rSCAN run on GaFe [Pm-3m] finished: formation energy = 0.08 eV per atom
DFT-r2SCAN run on Ga4AlP4As [I-4m2] finished: hole mass (harmonic mean over directions) = 0.254 m_e
DFT-r2SCAN run on SnLa₂BaO₆ [R3], uniaxial strain ∥ [0001]: -1.5% finished: mean transverse strain = 0.337 %
DFT (LDA) run on AgInSe₂ (silver indium selenide) [R-3m], uniaxial strain ∥ [1-100]: -1.5% finished: volume = 21.1 Å³ per atom; vs experiment: unstrained AgInSe2 (I-42d): volume = 27.00 Å³/atom (diffraction)
DFT-r2SCAN run on LiAlS₂ (lithium aluminum disulfide) [P3m1] finished: hole mass (harmonic mean over directions) = 0.867 m_e
HSE12 run on Mg₂LiNTe [P4/mmm] finished: computed band gap = 2.15 eV
DFT-r2SCAN run on Zn₂Ru [P4/mmm] (remark: doubtful) finished: density of states within about 0.2 eV of the Fermi level = 0.546 states/eV per atom, mean Fermi velocity = 3.928 10⁵ m/s
DFT-r2SCAN run on BiCaTe₃ [C2/m] finished: computed band gap = 0.59 eV
r²SCAN-L run on NbRb₂F₄ [I4/mmm] finished: volume = 18.3 Å³ per atom
DFT-r2SCAN run on InAlGa₂P₄ [Cm] finished: mean distance from Al to its 4 nearest neighbours = 2.449 Å, mean distance from In to its 4 nearest neighbours = 2.553 Å
PET-OMat-S (machine-learned potential) run on Al₂B₄As₅P [Cm] finished: longitudinal speed of sound in a polycrystal = 6.579 km/s, transverse speed of sound in a polycrystal = 3.929 km/s, elastic Debye temperature = 508.8 K
DFT-r2SCAN run on InPS₃Se [P1], uniaxial strain ∥ [001]: +1.5% finished: longest distance from S to its first shell of neighbours = 2.053 Å, mean transverse strain = -0.380 %
SevenNet-l3i5 (machine-learned potential) run on L12 VNi3 [Pm-3m] finished: formation energy = -0.20 eV per atom
r²SCAN+D3(BJ) run on skippenite (Bi₂Se₂Te), under biaxial strain of +0.75% in the (0001) plane finished: lowest optical phonon at the zone centre (negative if imaginary) = 41.69 cm⁻¹
DFT (LDA) run on Li3AuCl4 [R3m] finished: volume = 20.0 Å³ per atom
DFT-r2SCAN run on Ca2Cu2AsSb [Amm2] finished: density of states within about 0.4 eV of the Fermi level = 0.219 states/eV per atom
TM run on SnNiIn [F-43m] finished: volume = 19.1 Å³ per atom
GFN1-xTB (tight binding) run on Si₂CGe [P-4m2], 7.5 GPa finished: density of states within about 0.2 eV of the Fermi level = 0.168 states/eV per atom, mean Fermi velocity = 3.210 10⁵ m/s
PBEsol+DMFT run on W₄TaTi [Cmmm] finished: largest lasting moment of a d shell in the paramagnet = 0.078 μB, largest instantaneous moment of a d shell = 1.585 μB, mass enhancement of the quasiparticles = 1.027
r²SCAN-L run on AlGaN₂ [Pmm2] finished: volume = 10.9 Å³ per atom
r²SCAN+rVV10 run on SnBr₂ (tin(II) bromide) [C2/m] (remark: without LO-TO splitting) finished: highest zone-center phonon = 166 cm⁻¹
DFT (LDA) run on Sb4S2Te3Se [Pm] (remark: doubtful: it includes the strain energy of another functional's geometry) finished: formation energy = -0.22 eV per atom
DFT-PBEsol run on BaAu2SiTe3Se [P1], +1.6% uniaxial strain along [100] finished: energy relative to the unstrained cell = 0.551 meV/atom, uniaxial stress, positive in tension = 0.377 GPa
HISS run on Au₂Ti [P4/nmm] finished: computed band gap = 0.00 eV